DFT results

Bi12 O20 Sb1 [No. 197]
functional: DFT-r2SCAN
volume: 16.6 Å³ per atom

Rb3K2IrO6 [C2/m]
functional: DFT-r2SCAN
volume: 17.8 Å³ per atom

AgIO3 [Pbca]
functional: r²SCAN+rVV10
volume: 14.6 Å³ per atom
measured: AgIO3 (Pca21): volume 15.94 Å³/atom (diffraction)

Hg1 K1 Sn1 Te4 Tl1 [No. 23]
functional: r²SCAN+rVV10
volume: 32.9 Å³ per atom

Co8 Fe1 Hf3 [No. 160]
functional: DFT-r2SCAN
volume: 13.1 Å³ per atom

AuClF2 [Pnna]
functional: r²SCAN+rVV10
volume: 17.6 Å³ per atom

Ag2Au3In [Pmmn]
functional: DFT-r2SCAN
volume: 18.0 Å³ per atom

Be2 F5 Na1 [No. 5]
functional: DFT-r2SCAN
volume: 12.2 Å³ per atom

As1 F1 S1 [No. 11]
functional: r²SCAN+rVV10
volume: 20.6 Å³ per atom

Ac3SbS6 [Cmc21]
functional: r²SCAN+rVV10
volume: 29.5 Å³ per atom

Al5 Ba2 Ca3 Si5 [No. 187]
functional: DFT-r2SCAN
volume: 24.3 Å³ per atom

Ce2 Cl4 F3 K1 [No. 65]
functional: r²SCAN+U
volume: 26.3 Å³ per atom

Bi1 O6 Ru1 Sb1 [No. 163]
functional: DFT-r2SCAN
volume: 13.2 Å³ per atom

Fe1 La2 N1 Pt1 [No. 123]
functional: DFT-r2SCAN
volume: 20.2 Å³ per atom

As3 Cr2 Cu2 O1 [No. 129]
functional: r²SCAN+rVV10
volume: 15.8 Å³ per atom

Sc6Rh5Al7 [P63/mcm]
functional: DFT-r2SCAN
volume: 16.6 Å³ per atom

C20H18O [No. 2]
functional: r²SCAN+rVV10
volume: 8.6 Å³ per atom

Br5 Co1 K1 Sr1 [No. 15]
functional: r²SCAN+U+rVV10
volume: 35.2 Å³ per atom

C3 Ge1 Nb4 [No. 194]
functional: DFT-r2SCAN
volume: 12.8 Å³ per atom

Mg1 Sb1 Te3 Tl1 [No. 11]
functional: r²SCAN+rVV10
volume: 33.8 Å³ per atom

Mn2 O3 Pr2 Se2 [No. 139]
functional: DFT-r2SCAN
volume: 17.7 Å³ per atom

Al6 Pd1 Rh1 Sr2 [No. 166]
functional: DFT-r2SCAN
volume: 21.5 Å³ per atom

Ce2 F1 H1 S2 [No. 187]
functional: DFT-r2SCAN
volume: 18.3 Å³ per atom

Na3 O8 Pt1 Y3 [No. 166]
functional: DFT-r2SCAN
volume: 14.0 Å³ per atom

C30H36Cl4Mn2N6 [P-1]
functional: r²SCAN+rVV10
volume: 10.1 Å³ per atom

Au2 In8 Ir3 [No. 65]
functional: DFT-r2SCAN
volume: 20.8 Å³ per atom

Ge2 Mo1 Pt2 Si1 [No. 26]
functional: DFT-r2SCAN
volume: 15.6 Å³ per atom

In3ZrCl7 [Cm]
functional: r²SCAN+rVV10
volume: 30.6 Å³ per atom

Ba2B2O5 [P21/c]
functional: DFT-r2SCAN
volume: 16.1 Å³ per atom

ZnAl [R-3m]
functional: DFT-r2SCAN
volume: 15.3 Å³ per atom

C6H10N4 [No. 14]
functional: r²SCAN+rVV10
volume: 7.8 Å³ per atom
measured: volume 8.27 Å³/atom (163 K, diffraction)

Ra3Ga3NbSi2O14 [P321]
functional: DFT-r2SCAN
volume: 14.8 Å³ per atom